4H-BaSrMn₂O₆, neutral Mn monovacancy (VMn), 40-atom supercell, referenced to the pure elements by DFT-PBEsol (remark: not the ground state) -> energy of formation 5.79 eV
monoclinic NaNiO₂, (100) face, 7.5 Å thick by vdW-DF-cx -> calculated E_gap 0.00 eV
Zr₃Ti₂C₅ [C2/m, no. 12], (010) face, 4.6 Å thick by DFT-PBE -> average nearest-neighbour interatomic distance 2.146 Å, film thickness (nucleus to nucleus) 2.318 Å, shortest interatomic distance 2.048 Å
Al2AsP [P3m1], neutral Al-on-P antisite (site 1 of 2), 32-atom cell by DFT (LDA) (remark: doubtful: the moment doesn't fit the electron count, so bands are partly filled on this k-mesh) -> cell spin magnetic moment 0.626 μB, maximum local spin moment 0.055 μB
In₂GaAlSe₄S₂ [P1, no. 1] by DFT (r2SCAN) -> hole effective mass m_h* harmonically averaged over directions 0.596 mₑ, ΔE_mix vs. R3 In₂GaAlSe₆ and R3 In₂GaAlS₆ 9.638 meV/atom
CaB₃C₃ [R3m, no. 160], neutral H interstitial (Hᵢ), simulation box of 28 atoms by DFT-PBE -> mean density of states in a window of roughly ±0.4 eV centred on E_F 0.257 states/eV per atom
orthorhombic PdSe₂, neutral Se monovacancy (VSe), 24-atom cell, Se-rich growth conditions by DFT (r2SCAN) (remark: doubtful: it includes the strain energy of another functional's geometry) -> energy of formation 1.35 eV
CdSe [Fm-3m], (001) surface, 14.3 Å film by DFT-PBE (remark: doubtful) -> mean density of states in a window of roughly ±0.2 eV centred on E_F 0.159 states/eV per atom
MgZn₄SSe₄ [R3m, no. 160], (112̄0) face, 4.0 Å thick by vdW-DF-C09 -> ionization potential (IP) 6.05 eV
ZnO [P4₂/mnm, no. 136] by DFT-PBE (remark: doubtful: it includes the strain energy of another functional's geometry) -> ΔE_f -1.39 eV atom⁻¹ [measured: ZnO (P63mc): formation enthalpy = -348.28 kJ/mol (298.15 K)]
2H-WSe2 [P63/mmc], under +0.8% of biaxial strain in the (0001) plane by SCAN -> calculated largest energy gap near the Fermi level 1.010 eV, calculated E_LUMO − E_HOMO 1.010 eV [measured: unstrained WSe2 (P63/mmc): band gap = 1.2 eV (indirect)]
Sn2Pt2S7Se [Cm], sheet, 1 layer by HSE06@PBE -> calculated minimum direct energy gap 2.719 eV
rutile-type SiO₂, (100) face, 10.6 Å thick by DFT-PBE -> average nearest-neighbour interatomic distance 1.750 Å, film thickness (nucleus to nucleus) 10.27 Å, shortest interatomic distance 1.700 Å
L12 CuPt₃ by MACE-MPA-0 (machine-learned potential) -> mean atomic volume 14.7 Å^3/atom
BeFeNiSi [F4̄3m, no. 216], (110) face, 7.6 Å thick by DFT-PBE (remark: doubtful) -> E_vac − E_F 4.92 eV
LiCaN [Pnma] by TPSS -> calculated E_gap 1.43 eV
cubic Laves phase HfZn₂, Zr substitutional on Hf (ZrHf), site fraction 1/8 by DFT-PBE (remark: doubtful) -> mean density of states in a window of roughly ±0.4 eV centred on E_F 0.908 states/eV per atom
InGaPSb [R3m, no. 160], neutral Sb monovacancy (VSb) (next to 1 Ga and 3 In), 32-atom supercell, referenced to the pure elements by DFT (LDA) (remark: doubtful: it includes the strain energy of another functional's geometry) -> energy of formation 1.60 eV
SnGe4Se2Te3 [Cm], (010) surface, 8.2 Å film by rSCAN -> E_vac − E_CBM 4.09 eV
Mg₄SiGe₃N₈ [P1, no. 1] by DFT-PBE -> average distance from Si to its 4 nearest neighbors 1.777 Å
Ta₂Co [I4/mcm, no. 140] by DFT-PBEsol -> mean atomic volume 15.0 Å^3/atom [measured: volume = 15.49 Å³/atom (diffraction)]
Fe₂ZrSi₂ [I4/mmm, no. 139] by DFT-PBEsol -> cell parameter a 3.807 Å, lattice parameter c 9.317 Å, ρ_calc 6.371 g/cm^3, average nearest-neighbour interatomic distance 2.366 Å, shortest interatomic distance 2.222 Å
MnFe₂Pt₃Ni₆ [Pmm2, no. 25], Li substitutional on Ni (LiNi) (site 1 of 6), 16.7% Li-doped by DFT-PBEsol -> mean density of states in a window of roughly ±0.4 eV centred on E_F 0.806 states/eV per atom, spin polarisation of the electronic states near the Fermi level -25.75 %, cell spin magnetic moment 13.36 μB, maximum local spin moment 3.352 μB
WN₂ [P6̄m2, no. 187], (112̄0) face, 7.2 Å thick by DFT-PBEsol -> E_vac − E_F 3.94 eV
ZnPbNP [P3m1, no. 156], (112̄0) face, 7.5 Å thick by DFT-PBEsol -> surface formation energy 0.58 J/m^2
Sn2GeSi [P3m1], Bi substituting for Sn (next to 4 Sn), 25% Bi by DFT (r2SCAN) -> mean density of states in a window of roughly ±0.4 eV centred on E_F 0.335 states/eV per atom
InCu3O2 [R-3m], Cd substituting for In, 1 in 4 by DFT-PBEsol -> cell parameter a 5.722 Å, lattice parameter c 9.725 Å, average distance from the dopant site to its 2 nearest neighbors 2.411 Å, relative change in mean atomic volume -0.860 %
PbSi2Ge3 [P3m1], As substituting for Ge (next to 1 Pb and 3 Si), under +0.75% of biaxial strain in the (0001) plane ({111} on the underlying cubic axes), 1 in 12 by DFT-PBE -> cell parameter a 4.157 Å, lattice parameter c 10.32 Å, average distance from the dopant site to its 4 nearest neighbors 2.632 Å, relative change in mean atomic volume 0.235 %
WCrSi₄ [C2/m, no. 12], (010) face, 9.4 Å thick by DFT-PBE (remark: doubtful) -> E_vac − E_F 4.87 eV
TaNbN2 [Imm2], (100) surface, 7.3 Å film by DFT-PBEsol -> E_vac − E_F 4.29 eV
KPb₂ [Fd3̄m, no. 227], neutral Pb monovacancy (VPb), simulation box of 24 atoms by PBEsol+D3(BJ) -> mean density of states in a window of roughly ±0.4 eV centred on E_F 0.385 states/eV per atom
3R-MoS2 [R3m], sheet, 2 layers by PBE+D3(BJ) -> average nearest-neighbour interatomic distance 2.400 Å, vertical distance between the top and bottom atoms 9.158 Å, mean interlayer distance 6.025 Å